First-principles data

compound  space group  system  functional  remark  theoretical band gap [eV]  expt.
CuHfGe2  P4/nmm, #129  (101) surface, 6.9 Å thin film  PBEsol  -  0.00  bulk CuHfGe2 (P4/nmm): band gap 0 eV (a metal, no gap)
Ni2Co  -  (0001) slab, approximately 12 Å thick, {111} in cubic notation, with iron replacing the outermost nickel  BLYP  -  0.00  -
BaV2F6  P-31m  -  PBEsol+DMFT  not the ground state  4.50  -
In4RbI5  I4/m, #87  -  r2SCAN+SOC  -  1.95  -
Ga4CuPt  P4/mmm, #123  (101) surface, 13.5 Å thin film  PBEsol  -  0.00  -
Ga2Au2HfLa  P-6m2, #187  -  r2SCAN  -  0.00  -
Al5P4Sb  I-4, #82  (100) surface, 4.4 Å thin film  PBEsol  doubtful: the gap is so narrow that the bands may be crossed or inverted  0.08  -
BSe  P-3m1, #164  -  r2SCAN+D3(BJ)  -  2.15  -
SnTe3  P4/nmm, #129  (100) surface, 8.8 Å thin film  PBEsol+D3  -  0.00  -
HfCu2P2  P-3m1, #164  -  HSE06  -  0.00  -
InSb  -  (110) slab, film thickness ~8 Å  r2SCAN  -  0.00  -
GaMg2Ge  P21/m, #11  (010) surface, 7.9 Å thin film  HSE06  -  0.00  -
AuCsF6  R-3m, #166  (11-20) surface, 12.1 Å thin film  PBEsol+D3  -  1.84  -
CdPb2O2I2  C2/m, #12  -  LDA  -  2.07  -
Mg3N2  P63/mmc, #194  (10-10) surface, 9.0 Å thin film  vdW-DF-cx  -  0.33  bulk Mg3N2 (Ia-3): band gap 2.8 eV
GaSc  Cmcm, #63  -  HSE06  -  0.00  -
SrAg2Te2  C2/c  (001) surface, 10.1 Å film  HSE06  -  2.32  -
PtAg  P-3m1  (0001) surface, 9.5 Å film  PBEsol  -  0.00  -
Pd3CoV12  Fm-3, #202  -  r2SCAN  -  0.00  -
InAlGa6As7Sb  Cm, #8  -  evGW0@r2SCAN  -  1.16  -
Al2Mg2S2Se3  P-3m1, #164  two-dimensional structure, 1L nanosheet  HISS  -  2.85  -
Lu2CAt2  P-3m1, #164  two-dimensional structure, 1L nanosheet  LDA  -  0.00  -
InPd2Zr  P4/mmm, #123  (110) surface, 9.6 Å thin film  HSE06  -  0.00  bulk InPd2Zr (Heusler, Fm-3m): band gap 0 eV (a metal, no gap)
Ir3Hf2Mg  P4/mmm, #123  (101) surface, 15.0 Å thin film  HSEsol  -  0.00  -
NiCo2TiSi2  P21/m, #11  -  r2SCAN  -  0.00  -
geikielite (TiMgO3)  -  (10-11) surface, 16.7 Å thin film  HISS  -  5.95  bulk TiMgO3 (R-3): band gap 3.7 eV (298 K)
ZnMg3O4  Cm, #8  -  HSE06  -  4.32  -
AlPSe3  R3, #146  -  HSE06+D3(BJ)  -  1.11  -
Nb3B4  Immm  (100) surface, 4.7 Å film  HSE06  -  0.00  bulk Nb3B4 (Immm): band gap 0 eV (metallic, no gap)
GaAlLi2K4P4  I222, #23  -  WC  -  1.63  -
Ga2Ti2Y  I4/mmm, #139  (100) surface, 6.0 Å thin film  PBEsol  -  0.00  -
Ta4GaSe4S4  F-43m  -  MS1  -  0.00  -